magnesium metagermanate in P2_1/c was studied in hybrid DFT (HSE06), where its calculated band-gap energy equals 4.96 eV. Measurements on MgGeO3 (Pbca) find an optical gap of 5.68 eV (polycrystal, 295 K, diffuse reflectance).

Within G0W0 with spin-orbit coupling, CuPt-ordered GaAs0.5P0.5 is found to have a calculated band-gap energy of 2.02 eV. Measurements on GaAs0.5P0.5 (alloy, F-43m) find a band gap of 2.0 eV (300 K).

Within hybrid DFT (HSE06), PdHF6 in C2/m is found to have a calculated band-gap energy of 1.78 eV.

Within r2SCANh, Ag4Bi2O5 (silver bismuth oxide) in Pnna is found to have a calculated band-gap energy of 2.78 eV.